DFT results

Compound; Symmetry; Case; Functional; Remark; Result; experiment
La8RuIrPt2; P2/m; Ag substituting for Pt, 1 in 8; GGA-PBEsol; -; substitution energy 2.33 eV; -
Cs₂WBr₆; Fm3̄m; (110) surface plane, film thickness 11.2 Å; HSE; doubtful; calculated lowest direct band-gap energy E_dir 0.599 eV; -
rhombohedral perovskite BiAlO₃; -; indium dopant on an aluminum site, 1/8 substitution; HSE; -; "calculated largest gap near EF 4.137 eV; calculated HOMO-LUMO energy gap ΔEHL 4.137 eV"; -
Ru₂CoCu₂Al₅; P4mm; neutral antisite aluminum on the ruthenium sublattice (next to 8 Al, 1 Co and 5 Ru), 40-site supercell, all Δμ = 0 relative to the elemental phases; GGA-PBEsol; -; defect formation energy 0.53 eV; -
Pb₃CdSnTe₅; Cm; (010) surface plane, film thickness 9.0 Å; HSE; -; electron affinity (EA) 3.71 eV; -
Al3BAs2P2; Cm; -; mBJ; -; calculated band gap 1.63 eV; -
Pb₃SeTe₂; C2/c; (010) surface plane, film thickness 20.2 Å; mBEEF; -; calculated lowest direct band-gap energy E_dir 0.754 eV; -
Fe₂Zr₃Si₄; -; (010)-cut slab, thickness: approx. 8 Å, indexing: ordered cell; HSE; doubtful; work function Φ 4.28 eV; -
La₂YScO₆; Pm; barium dopant on a lanthanum site (site 2 of 2), 1/8 substitution; GGA-PBEsol; -; "cell parameter a 5.950 angstrom; unit cell dimension b 3.896 angstrom; c lattice constant 6.312 angstrom; average bond length at the dopant site (7 nearest neighbors) 2.650 angstrom; relative change in volume per atom 1.199 %"; -
Y₂NbIr₄Si₃; P4̄m2; aluminum dopant on a silicon site (5-fold site), 1/12 substitution; HISS; -; density of electronic states g(E) within roughly 0.4 eV on either side of the Fermi level 0.412 states/eV per atom; -
Sc3In7; P-1; Zr substituting for Sc (next to 10 In and 2 Sc), 1 in 9; GGA-PBEsol; -; density of electronic states g(E) within roughly 0.4 eV on either side of the Fermi level 0.506 states/eV per atom; -
AgAuTe; C2/m; (001) surface plane, film thickness 16.7 Å; GGA-PBEsol; -; surface energy 0.38 J m-2; -
MnP-type IrSi; Pnma; (010) surface plane, film thickness 9.7 Å; r²SCAN; -; work function Φ 4.91 eV; IrSi (Pnma): work function 5.08 eV (photoemission in UHV)
CuSnBiTe₃; P2₁/m; (010) surface plane, film thickness 4.2 Å; r²SCAN; -; ionisation energy 4.96 eV; -
CdSb6S8I4; P-1; neutral Sb vacancy (site 3 of 3), 38-atom cell; GGA-PBEsol; doubtful: this method may have relaxed the cell to another structure than the given one; "calculated largest gap near EF 0.885 eV; calculated HOMO-LUMO energy gap ΔEHL 0.000 eV"; -
In₂PSb; -; (110)-cut slab, ≈9 Å thick, P → N substitution at the outermost P sites; HISS; -; ionisation energy 5.25 eV; -
FePtPdNi; R3m; (112̄0) surface plane, film thickness 8.0 Å; HSE; doubtful: it includes the strain energy of another functional's geometry; surface energy 1.62 J m-2; -
RaSb₂O₆; P3̄1m; tin dopant on an antimony site, 1/12 substitution; r²SCAN; -; "cell parameter a 5.355 angstrom; c lattice constant 5.961 angstrom; average bond length at the dopant site (6 nearest neighbors) 2.062 angstrom; relative change in volume per atom 0.094 %"; -
InGaAlSb3; Pm; neutral In-on-Ga antisite (site 1 of 2), 48-atom cell, from the pure elements; GGA-PBEsol; -; defect formation energy 0.05 eV; -
Ba₄Cd₂AsP₃; Cm; -; HSE; -; "mean separation ⟨d⟩ between arsenic and its 2 closest neighbors 2.763 angstrom; mean separation ⟨d⟩ between phosphorus and its 2 closest neighbors 2.687 angstrom"; -
CsCuBr3; I4/mmm; (100) surface, 3.7 Å film; LDA; -; work function Φ 5.81 eV; -
TaAlSi; P3₂12; (0001) surface plane, film thickness 13.5 Å; WC; doubtful: it includes the strain energy of another functional's geometry; surface energy 2.18 J m-2; -
YScInN3; Pmmn; (010) surface, 9.4 Å film; r²SCAN; -; ionisation energy 3.92 eV; -
V4MoPt5; P4/mmm; (110) surface, 5.7 Å film; GGA-PBEsol; -; surface energy 2.97 J m-2; -